Calculated properties

Within GGA-PBEsol, NiCo<sub>4</sub>Hf<sub>5</sub> in No. 123 (+2% equibiaxial strain in (001)) is found to have a cell volume per atom of 15.3 Å3/atom.

Rb2Sn2O5 in P4/mmm (-2.4% uniaxial strain along [100]) was studied in GGA-PBEsol, where its cell volume per atom equals 16.5 Å3/atom.

Measurements on Si (Ia-3) find a volume of 18.26 Å³/atom (diffraction). Si-III was studied in LDA, where its cell volume per atom equals 17.9 Å3/atom.

GeSnHf<sub>2</sub>O<sub>6</sub> in No. 123 (at 2 GPa) was studied in GGA-PBEsol, where its cell volume per atom equals 13.6 Å3/atom.

Within PET-OMAD-S (machine-learned potential), GaMo<sub>6</sub>As in No. 200 is found to have a cell volume per atom of 14.8 Å3/atom.

As measured, InSb (F-43m) has a volume of 33.98 Å³/atom (diffraction). Within WC, zinc-blende InSb in F-43m is found to have a cell volume per atom of 34.6 Å3/atom.

AlGa<sub>2</sub>InP<sub>4</sub> in No. 6 (+0.5% equibiaxial strain in (010)) was studied in CHGNet 0.3.0 (machine-learned potential), where its cell volume per atom equals 21.9 Å3/atom.

Within MACE-MPA-0 (machine-learned potential), Sn<sub>2</sub>CaSrO<sub>6</sub> in No. 123 is found to have a cell volume per atom of 13.7 Å3/atom.